Benchmark for Ir2Ga9 (Pc)

Debye temperature
- calculated, DFT (r2SCAN): 332 K
- lab: 325 K (Rh2Ga9 type)

Volume
- calculated, DFT (r2SCAN): 16.39 Å³/atom
- lab: 16.48 Å³/atom (diffraction)

Band gap
- calculated, DFT (r2SCAN): 0.00 eV
- lab: 0 eV (a metal, no gap)